According to PBE+D3, GaAl₂Sb₃ [P3m1, no. 156] has a computed band gap of 0.39 eV.
According to PBE0@PBE, zinc-blende AlP [F-43m] has a computed band gap of 2.94 eV. Experimentally, AlP (F-43m) has a band gap of 2.5 eV (0 K).
According to hybrid DFT (HSE06), the (110) surface of CdO [F-43m] (14.2 Å film) has a computed band gap of 1.32 eV. Measurements on bulk CdO (Fm-3m) find a band gap of 0.84 eV (100 K, thermoreflectance).
At the hybrid DFT (HSE06) level, a (100) slab of GaAl₄P₅ [I-4m2, no. 119] (5.8 Å thick film) shows a computed band gap of 1.09 eV.
According to HSE03, Cd₂HfSnO₆ [R3, no. 146] has a computed band gap of 3.37 eV.
At the HSE06@PBE level, MgZnSe2 [R3m] shows a computed band gap of 2.47 eV.
According to revTPSS, a sheet of AuBr [P42/ncm] (2 layers) has a computed band gap of 1.85 eV.
According to GLLB-SC, a freestanding sheet of rhombohedral boron nitride (1 monolayer) has a computed band gap of 7.89 eV. When BN (R3m) is measured, the optical gap is 6.15 eV (film, 1 layer, 4 K, deep-UV reflectance contrast).
At the GW (G0W0 from PBE) level, InAlS₃ [R3c, no. 161] shows a computed band gap of 2.56 eV.
According to PBE+D3(BJ), a freestanding sheet of Sn₂S₃Se [Cm, no. 8] (layer count 2) has a computed band gap of 1.00 eV.
At the GLLB-SC level, Hg3Zn5S8 [Pm] shows a computed band gap of 1.88 eV.
At the WC level, a (100) slab of BaCa₂As₂ [Cmc2₁, no. 36] (6.9 Å thick film) shows a computed band gap of 0.30 eV.
According to revPBE, a (11-20) slab of Ta₂AsP [P-6m2, no. 187] (8.3 Å thick film) has a computed band gap of 0.00 eV.
According to DFT-PBEsol, a (100) slab of V₂Al₅ [P4/mbm, no. 127] (13.4 Å thick film) has a computed band gap of 0.00 eV.
According to DFT (LDA), MgMn₆SnGe₅ [P-6m2, no. 187] has a computed band gap of 0.00 eV.
According to DFT-PBE, a (100) slab of tetragonal zirconium oxide (9.1 Å thick film) has a computed band gap of 2.90 eV. As measured, bulk ZrO2 (tetragonal, P42/nmc) has a band gap of 5.8 eV.
According to HSE03, Ag₂CO₃ (silver(I) carbonate) [P6₃/mmc, no. 194] has a computed band gap of 2.07 eV. When Ag2CO3 (P21/m) is measured, the optical gap is 2.36 eV (from a Tauc plot for an indirect gap, at an unstated temperature, by diffuse reflectance, on a powder).
According to HSE06@PBE, a (11-20) slab of NaBiS₂ (sodium bismuth disulfide) [R-3m, no. 166] (12.2 Å thick film) has a computed band gap of 2.37 eV. In experiments on NaBiS2 (alloy, Fm-3m), the band gap is 1.4 eV (nanostructure, optical absorption).
At the r²SCAN+rVV10 level, WMoSeTe₃ [Pm, no. 6] shows a computed band gap of 0.85 eV.
According to HSE06@PBE, ZrSe₂ (zirconium(IV) selenide) [Pca2₁, no. 29] has a computed band gap of 1.36 eV. In experiments on ZrSe2 (1T, P-3m1), the band gap is 1.2 eV.
According to RPBE, a (010) slab of Sc₂TiSiO₇ [Cm, no. 8] (4.4 Å thick film) has a computed band gap of 3.06 eV.
According to SCAN, Ti2TaMoSi4 [Pmm2] has a computed band gap of 0.00 eV.
According to WC, SiGe₂N₄ [P2₁/m, no. 11] has a computed band gap of 2.88 eV.
At the HSE06@PBE level, Ba₂ZrPbO₆ [Fm-3m, no. 225] shows a computed band gap of 3.98 eV.